Computed values

r2SCANh gives SnIBr2 (C2/m) ((001) in-plane biaxial strain of -3%) a calculated band gap of 2.91 eV. MACE-MPA-0 (machine-learned potential) gives Hf2Nb2WC5 (R3m) (at a pressure of 1.5 GPa) a volume of 11.5 Å³/atom. PBEsol predicts that Mn6SSe4Te (P3m1) has a density of states within about 0.4 eV of the Fermi level of 0.625 states/eV per atom, a spin polarisation near the Fermi level of -68.45 % and a largest spin moment on one atom of 4.339 μB. MS2 predicts that Zr3NbAl2C2 (P3m1) ((0001) in-plane biaxial strain of +1%) has a calculated band gap of 0.00 eV. OFR2 gives CrTi2HfN4 (R3m) a density of states within about 0.2 eV of the Fermi level of 0.317 states/eV per atom, a spin polarisation near the Fermi level of -22.17 % and a largest spin moment on one atom of 2.285 μB. r2SCAN predicts that KCuMnCl6 (P312) has a volume of 26.3 Å³/atom. HSE06 predicts that SrCaIrPtSn4 (Amm2) (biaxially strained by +1% in the (001) plane, cell otherwise fixed) has a calculated band gap of 0.00 eV. In experiments on unstrained RhSn2 (I4/mcm), the volume is 19.25 Å³/atom (diffraction). r2SCAN predicts that RhSn2 (Cmce) (+2% [100] uniaxial strain) has a volume of 20.7 Å³/atom. PBEsol gives BeAg2HfS4 (I-42m) (remark: without LO-TO splitting) a highest zone-center phonon of 478 cm-1. In the lab, Bi2Te3 (R-3m) shows a hole mass of 0.21 m_e (300 K). HLE17 predicts that tellurobismuthite (Bi2Te3) has a hole mass (harmonic mean over directions) of 0.200 m_e. PBEsol gives In3P2As (P-4m2) (P-4m2 configuration, 22% heteroatomic pairs) a formation energy of -0.21 eV/atom. SevenNet-0 (machine-learned potential) gives Ag2CuF4 (Cmce) (+1% biaxial strain in the (001) plane) (remark: doubtful: it relaxed to a cell whose proportions differ from the given one's by over 8%) an energy relative to the unstrained cell of 0.348 meV/atom and a mean in-plane stress, positive in tension of 0.366 GPa. PBEsol gives Pd5TlSb (P4/mmm) a formation energy of -0.35 eV/atom. PET-OMat-S (machine-learned potential) gives GeTa2Se4 (C2/m) a shear modulus (Hill average) of 38.74 GPa, a Young's modulus (Hill average) of 97.11 GPa, a Poisson's ratio (Hill average) of 0.253, a longitudinal speed of sound in a polycrystal of 3.794 km/s, a transverse speed of sound in a polycrystal of 2.180 km/s and an elastic Debye temperature of 257.9 K. TASK gives Ru6PtNi2 (P-3m1) (at a pressure of 3 GPa) a density of states within about 0.2 eV of the Fermi level of 1.161 states/eV per atom. In experiments on unstrained Rb2FeF5 (Pnma), the ordered moment is 3.4 μB (for Fe, extrapolated to low temperature, non-collinear, neutron diffraction). HSE06 predicts that Rb2FeF5 (P4/mmm) (+1.5% [001] uniaxial strain) has a largest spin moment on one atom of 4.317 μB, an energy relative to the unstrained cell of 1.072 meV/atom and a uniaxial stress, positive in tension of 1.262 GPa. HSE06@PBE predicts that Sr2BiTaO6 (C2/m) has a calculated smallest direct gap of 3.677 eV. PBEsol gives SrMgPt2Si2 (P-3m1) a formation energy of -0.86 eV/atom. MACE-MPA-0 (machine-learned potential) gives KNaPuCl6 (Cm) a volume of 33.8 Å³/atom. PET-OMat-S (machine-learned potential) gives FeMn2TiO6 (R3) an elastic constant C44 of 45.96 GPa, a Poisson's ratio (Hill average) of 0.324, a longitudinal speed of sound in a polycrystal of 7.038 km/s, a transverse speed of sound in a polycrystal of 3.593 km/s and an elastic Debye temperature of 541.8 K. vdW-DF-C09 predicts that Zr4HfMoN6 (C2/m) (remark: doubtful: it includes the strain energy of another functional's geometry) has a formation energy of -1.65 eV/atom. PET-OMat-S (machine-learned potential) gives Mg2GeSe4 (Fd-3m) ((001) in-plane biaxial strain of +0.75%) an energy relative to the unstrained cell of 0.678 meV/atom and a mean in-plane stress, positive in tension of 0.579 GPa. r2SCAN gives ZrScZn4 (P63mc) (on the lattice of ScAgZn4) a mean distance to the nearest neighbour of 2.656 Å and a mean distance from the Zr site to its 16 nearest neighbours of 3.028 Å. HSE06 gives Fr2NiF6 (Fm-3m) ((001) in-plane biaxial strain of +0.75%) a volume of 21.8 Å³/atom.